Compound, Space group, Case, experiment, Theory, Ionization potential (IP) [eV]
TaGaC2(11-20) surface, R3m, 5.2 Å film, -, PBE0@PBE, 4.64
AlIn2P2As(100) surface, Imm2, 6.2 Å film, -, DFT (PBE), 5.33
wurtzite cadmium sulphide(10-10) surface, P63mc, 10.7 Å film, CdS (P63mc): ionisation energy = 7.26 eV (photoemission), DFT (PBEsol), 5.93
Sn2PbCdCl8, -, free-standing 2D crystal, -, HSE06@PBE, 7.48